Simulation summary

Zr5TiN6 (C2/m) was studied in PET-OMat-S (machine-learned potential), where its ΔH$_{f}$ equals -1.78 eV per atom.
the sodium silver copper fluoride NaAgCuF$_{4}$ (No. 7) (+4.5% shear deformation between [010] and [001]) was studied in PBEsol+U, where its net magnetic moment μ equals 0.14 Bohr magnetons per atom.
Within GGA-PBEsol, ordered Ge$_{1.5}$Si$_{1.5}$N$_{4}$ (No. 146) is found to have a min. optical phonon freq. at Γ (imag. as negative) of 171.4 cm-1, an orientationally averaged electronic relative permittivity ε$_{r}$,∞ of 5.175, a mean long-wavelength refractive index of 2.275 and a birefringence Δn (n$_{e}$ − n$_{o}$) of 0.011.
Within PET-OMat-S (machine-learned potential), ordered Sn$_{0.5}$Ge$_{2.5}$Pb$_{2}$ (No. 44) is found to have a shear modulus (VRH average) of 21.65 GPa, a Hill-averaged Young's modulus of 54.65 GPa, a Poisson's ratio (Hill) of 0.262, a longitudinal wave velocity of the polycrystalline aggregate of 3.177 km/s, a transverse elastic wave velocity in the polycrystal of 1.804 km/s and a Debye temperature from elastic constants of 186.7 K.
SrTiO$_{3}$ (STO) (No. 194) was studied in r²SCAN, where its average volume per atom equals 12.3 Å³/atom. Experiment gives SrTiO3 (Pm-3m) a volume of 11.91 Å³/atom (diffraction).
the magnesium tungsten oxide Mg$_{3}$WO$_{6}$ (No. 148) was studied in HSE03, where its calculated smallest valence-to-conduction band gap at the same k-point equals 4.397 eV.
the magnesium mercury sulfide MgHg$_{2}$S$_{3}$ (No. 31) was studied in GGA-PBEsol, where its average volume per atom equals 24.4 Å³/atom.
Within HSE06@PBE, a sheet of InSe is found to have a calculated bandgap energy of 2.40 eV.
Within PET-OMat-S (machine-learned potential), the iron cobalt boride Fe$_{3}$CoB$_{4}$ (No. 6) (-3% uniaxial deformation along [010]) is found to have a strain energy per atom of 6.093 meV/atom and a uniaxial stress (tension positive) of -8.173 GPa.
tetragonal barium peroxide was studied in GGA-PBE, where its directionally averaged hole effective mass (harmonic mean) equals 2.899 m_0.
Within PET-OMAD-S (machine-learned potential), the tantalum silicide Ta$_{3}$Si$_{5}$ (No. 47) is found to have a ΔH$_{f}$ of -0.32 eV per atom.
La$_{2}$SbO$_{2}$ (No. 139) (lattice fixed to that of La$_{2}$BiO$_{2}$) was studied in GGA-PBEsol, where its mean nearest-neighbour distance equals 2.617 angstrom and its average Sb-site bond length (20 nearest neighbors) equals 3.890 angstrom.
Within LDA, ordered IrSi$_{0.25}$Ge$_{0.75}$ (No. 6) is found to have a calculated bandgap energy of 0.00 eV.
Within GGA-PBEsol, W2GeSi3 (Cmmm) is found to have a ΔH$_{f}$ of -0.33 eV per atom.
orthorhombic zinc dichloride was studied in PBE0@PBE, where its calculated bandgap energy equals 6.42 eV.
SnHfSi$_{2}$O$_{8}$ (No. 6) (ordered Pm structure with 22% unlike-atom pairs) was studied in LDA (remark: doubtful: a label or description may not fit the structure that was computed), where its calculated bandgap energy equals 2.26 eV.